DFT results

compound & space group & system & theory & remark & result & experimental value \\
\hline
CaHf4Pd3 & P4/mmm & - & DFT-r2SCAN & - & atomic volume 20 Å3/atom & - \\
NaBaSrPt & P3m1 & - & r²SCAN+rVV10 & - & atomic volume 42 Å3/atom & - \\
In2Hf4N3 & R-3m & (0001)-oriented surface & PET-MAD (on structures that it relaxed, not DFT) & - & MLIP activation barrier Ea for H2 dissociation from the gas phase at MLIP-optimized geometries 0.91 eV & - \\
Ac2CoRu3B4 & C2 & (100) surface, no spin & DFT-r2SCAN & - & work function φ 3.9 eV & - \\
ReTeS & F-43m & - & r²SCAN+rVV10 & - & ΔHf -0.4 eV per atom & - \\
SnSe, doped with 10^19.92 cm⁻³ Na, grown at 700 °C with anion share 1 & - & - & VASP (PBEsol with hybrid band edges) & in holes, at the solubility limit & log10 of the maximum achievable doping in cm⁻³ 20.44 & - \\
cubic perovskite SrGeO3 & - & - & DFT-HSE06 & - & calculated direct band gap 2.73 eV & smallest direct gap = 3.5 eV (cubic perovskite) \\
BOF & Pca21 & - & DFT-r2SCAN & - & atomic volume 10 Å3/atom & - \\